First-principles data

1. cryolite-type YNa$_3$F$_6$: PET-MAD-S 1.6 (machine-learned potential) B$_0$ 40 GPa
2. CuNaH$_2$S$_2$ (space group Pccm), +1% (010) biaxial strain: DFT (PBE) average electron effective mass 0.34 m0
3. matlockite (PbFCl) (space group P4/nmm): DFT (PBEsol) calculated lowest direct band-gap energy E$_{dir}$ 3.351 eV; vs expt.: optical gap 4.59 eV (single crystal, transmission edge)
4. ordered WSe$_{1.5}$Te$_{0.5}$, two-dimensional (2D) nanosheet, isotropic in-plane strain of +3.2%: RPBE (remark: doubtful) ionisation energy 4.76 eV